Au1 Mg4 Rh1 (P4/mmm); r2SCAN+SOC; cell volume per atom: 18 Å3/atom
Gd2 In1 La1 (P4/mmm); HSE (remark: not the ground state); theoretical band gap: 0.0 eV
beta-Ga2O3, -2.4% [100] uniaxial strain; r²SCAN; mean κ_lat (T = 300 K): 17.12 W m-1 K-1; Tr(κL)/3 at 300 K with zero isotopic mass variance: 17.29 W m-1 K-1; vs experiment: unstrained Ga2O3 (β, C2/m): thermal conductivity = 21 W/(m K)
Si3 Sn1 (P3m1); MS2; cell volume per atom: 23 Å3/atom
Cu2 Ga1 O4 Sc1 (P-3m1); RS-DDH; theoretical band gap: 2.5 eV
As1 Cd1 P1 (C2); PBE0; theoretical band gap: 1.8 eV
Pb5 S3 Se3 Zn1 (R3); HSE; theoretical minimum direct band gap: 2.085 eV
Hf1 Mo2 Pt1 S8 (C2/m); GGA-PBEsol (remark: without LO-TO splitting); highest phonon wavenumber at q = 0 (without LO–TO splitting): 356 1/cm
ScIr2AgB2 (Cmmm); optB86b-vdW; DOS within ~0.2 eV of EF: 0.468 states/eV per atom
H4 K1 Rb2 Tl1 (Cmmm), fixed CsRb2KH4 cell; GGA-PBEsol (remark: without LO-TO splitting); highest phonon wavenumber at q = 0 (without LO–TO splitting): 708 1/cm
S1 Ti3 (R-3c); MACE-MPA-0 (machine-learned potential); lowest zone-center optical phonon frequency (negative if imaginary): 76.51 1/cm
As1 Ru1 V1 (F-43m); DFT-LDA (remark: doubtful: the gap is so narrow that the bands may be crossed or inverted); theoretical band gap: 0.1 eV
O2 W1 (Fm-3m); r²SCAN; DOS within ~0.2 eV of EF: 1.543 states/eV per atom; mean Fermi velocity ⟨vF⟩: 1.927 10⁵ m/s
Mg2 N3 Ta1 (Cmc2_1); PET-MAD-S 1.6+D3(BJ) (machine-learned potential); E − E(C2/c): 67.85 meV/atom
Rh1 Zr1 (Pnma); DFT-LDA; DOS within ~0.2 eV of EF: 0.547 states/eV per atom
yellow HgI2 (Cmc2_1), pressurized to 1 GPa; r2SCAN+D3(BJ); cell volume per atom: 37 Å3/atom; vs experiment: HgI2 (Cmc21) at ambient pressure: volume = 40.75 Å³/atom (diffraction)